MACE-MPA-0 (machine-learned potential) run on ZnYSn2 in No. 123 finished: Hill shear modulus = 27.31 GPa, VRH Young's modulus = 71.10 GPa, C11 = 82.25 GPa, C12 = 46.44 GPa, C13 = 47.33 GPa, C33 = 91.74 GPa
DFT (r2SCAN) run on Cs2AlH5 in No. 123 finished: εs = 19.4
MEAM (force field) run on L12 TiCo3 in Pm-3m, -2.4% biaxial strain in the (110) plane finished: atomic volume = 11.4 Å3/atom [observed: unstrained TiCo3 (Pm-3m): volume 11.38 Å³/atom (diffraction)]
WC run on Sc2SnTe4 in No. 65 finished: electronic density of states near the Fermi level (within about 0.2 eV) = 0.399 states/eV per atom
DFT (PBEsol) run on SrLa2HfO6 in No. 146 finished: C13 = 67.93 GPa, C33 = 117.4 GPa, C44 = 47.01 GPa, Poisson's ratio from the Hill-averaged bulk and shear moduli = 0.310, longitudinal sound velocity vl (polycrystalline) = 5.072 km/s, isotropic aggregate VS = 2.660 km/s
DFT (PBEsol) run on Cu3AsSeS3 in No. 160 finished: electronic density of states near the Fermi level (within about 0.4 eV) = 0.418 states/eV per atom, Hill shear modulus = 25.00 GPa, VRH Young's modulus = 68.01 GPa, max. Γ phonon freq. (computed cell) = 325.1 cm-1, mixing energy relative to Cu3AsS4 and Cu3AsSe4 in the P-43m structure = 4.541 meV/atom, Poisson's ratio from the Hill-averaged bulk and shear moduli = 0.360
DFT (r2SCAN) run on TiRh2Zn in No. 47 finished: mass density = 9.499 g/cc, mean nearest-neighbour distance = 2.624 Å, lattice constant a = 3.071 Å, unit cell dimension b = 3.076 Å, lattice parameter c = 5.904 Å, ⟨d⟩ from the Ti site to its 12 NNs = 2.751 Å
DFT (PBEsol) run on TaGa in No. 63 finished: lowest zone-centre optic mode frequency (negative when imaginary) = 78.93 cm-1
DFT (PBEsol) run on LiZrIrSn in No. 216 finished: incompressibility = 152 GPa
HSEsol run on Al4N3As in No. 25 finished: lowest zone-centre optic mode frequency (negative when imaginary) = 129.6 cm-1
DFT (PBEsol) run on ScTiAuGa in No. 99 finished: calculated band gap Eg = 0.00 eV
DFT (LDA) run on CuSc2ZrO in P4/mmm finished: incompressibility = 138 GPa
MACE-MPA-0+D3(BJ) (machine-learned potential) run on ScZrTaO6 in No. 102 finished: incompressibility = 200 GPa
DFT (r2SCAN) run on CaInCl3 in No. 63, with the lattice vectors of CaInBr3 finished: mean nearest-neighbour distance = 2.836 Å, average distance from the Cl site to the atoms in its nearest-neighbour shell = 2.852 Å
r2SCAN+rVV10 run on alpha-germanium monoselenide, -1.5% (001) biaxial strain finished: calculated minimum direct band gap = 1.029 eV [observed: unstrained GeSe (orthorhombic layered, Pnma): smallest direct gap 1.21 eV (300 K, photoreflectance)]
vdW-DF-C09 run on ordered HgS0.75Se0.25 in No. 139 finished: E_f = -0.48 eV per atom
r2SCAN+rVV10 run on Mn2FeSi in No. 216 (remark: not the ground state) finished: E_f = -0.14 eV per atom
DFT (r2SCAN) run on NiAs-type ScTe in P63/mmc, +3% uniaxial strain along [11-20] (remark: without LO-TO splitting) finished: top zone-centre optical mode = 210 cm-1
DFT (r2SCAN) run on rhombohedral germanium monotelluride, at p = 2 GPa (remark: without LO-TO splitting) finished: top zone-centre optical mode = 147 cm-1 [observed: GeTe (R3m) at ambient pressure: highest zone-centre phonon 123 cm⁻¹ (Raman)]
DFT (PBEsol) run on TaMoSi2 in Pmm2 (remark: without LO-TO splitting) finished: top zone-centre optical mode = 422 cm-1
PET-OMAD-S (machine-learned potential) run on LaRu2Ge2 in No. 139, with the lattice vectors of LaCo2Ge2 finished: lowest zone-centre optic mode frequency (negative when imaginary) = 118.5 cm-1
MACE-MPA-0 (machine-learned potential) run on Ca3CdO4 in No. 47 finished: E_f = -2.63 eV per atom
DFT (r2SCAN) run on ordered ScAs0.75Sb0.25 in No. 65 (remark: without LO-TO splitting) finished: top zone-centre optical mode = 290 cm-1
rVV10 run on Ge3S4Te2 in No. 156 finished: lowest zone-centre optic mode frequency (negative when imaginary) = 15.19 cm-1